DFT-r2SCAN gives Hf4ZrTi3 (Pmm2) a Hf 5d orbital occupancy per atom of 3.0, a band center ε_5d − EF of occupied Hf states of -1.65 eV, a Zr 4d orbital occupancy per atom of 3.3, a band center ε_4d − EF of occupied Zr states of -1.57 eV, a Ti 3d orbital occupancy per atom of 2.9 and a band center ε_3d − EF of occupied Ti states of -1.27 eV.
DFT-r2SCAN gives cubic Laves phase YFe2 a density of 6.68 g/cm^3.
DFT-r2SCAN predicts that monoclinic Ag2ZnF5 (Cc, #9) has a magnetization of 0.11 T.
DFT-r2SCAN gives hexagonal CaAlAsO (P6_3mc, #186) an effective mass of conduction electrons within the a–b plane of 0.24 mₑ and an effective electron mass in the c direction of 1.4 mₑ.
DFT-r2SCAN gives rhombohedral Sr2Pd7 (R-3m, #166) an average volume per atom of 19.1 Å³ per atom.
DFT-r2SCAN predicts that monoclinic CrSbSe (P2_1/c, #14) has a largest spin magnetic moment in an atom-centered sphere of 3.05 μ_B and a ΔE (lowest non-altermagnetic order minus lowest altermagnetic order) of -62 meV per magnetic atom.
r²SCAN+U gives barbosalite (Fe3(PO4)2(OH)2) an E_form of -1.98 eV atom⁻¹.
DFT-r2SCAN gives tetragonal Ba2Mg4GaSn3 (P-4m2, #115) a Fermi-level DOS including spin-orbit effects of 0.41 per eV per atom.
DFT-r2SCAN predicts that orthorhombic Ba2Pd4Si3 (Cmce, #64) has an unscreened plasma frequency of 2.96 eV, an rms band velocity at the Fermi level of 3.95 ×10⁵ m/s, a ρ0λ product of 24.4 ×10⁻¹⁶ Ω m², a lowest free-carrier plasma energy of 1.88 eV, a ħω_p (max) of 3.63 eV and a ρ × λ (best axis) of 16.9 ×10⁻¹⁶ Ω m².
DFT-r2SCAN predicts that cubic Sc4Rh7Sn6 (Im-3m, #229) has a C_abs/V of a small sphere in water (400–700 nm) of 13 μm²/μm³ and a C_abs/V of a small sphere in water (700–1350 nm) of 3.6 μm²/μm³.
DFT-r2SCAN gives monoclinic K3MnS3 (P2_1/c, #14) an AFM ordering temperature (TN) of 26 K, a molecular-field ordering temperature of 485 K, a Curie–Weiss temperature of -464 K, a magnon bandwidth of 23 meV, a max. magnon speed of 14 km/s and a slowest spin-wave velocity vsw of 5.4 km/s.
r²SCAN shifted to the HSE06 gap predicts that monoclinic SrCeMoN4 (P2_1/m, #11) has a 589 nm index of refraction with vibration direction nearly normal to (001) of 2.65, a refractive index along the b axis at 589 nm of 3.08 and a RI at 589 nm (vibration direction 3° from a) of 3.28.
DFT-r2SCAN gives AgMg2Nb2O8 (P-1) a magnetization M of 0.00 Bohr magnetons per atom.
DFT-r2SCAN gives rhombohedral YMgPd4In2 (R-3m, #166) an ε″ (interband, 0.5 eV) of 90, an ε″ (interband, 0.75 eV) of 40, an ε″ (interband, 1 eV) of 23, an ε″ (interband, 1.25 eV) of 13, an ε″ (interband, 1.5 eV) of 13 and an ε″ (interband, 2 eV) of 11.
DFT-r2SCAN gives monoclinic LaMg3Ir (P2_1/m, #11) an unscreened plasma frequency of 3.06 eV, an rms band velocity at the Fermi level of 4.14 ×10⁵ m/s, a ρ0λ product of 23.4 ×10⁻¹⁶ Ω m², a lowest free-carrier plasma energy of 2.71 eV, a ħω_p (max) of 3.60 eV and a ρ × λ (best axis) of 17.5 ×10⁻¹⁶ Ω m².
r²SCAN+rVV10 predicts that monoclinic Hg2Cr2O8·H2O (C2/c, #15) has an average volume per atom of 12.6 Å³ per atom. In experiments on Hg2Cr2O8·H2O (C2/c), the volume is 13.02 Å³/atom (diffraction).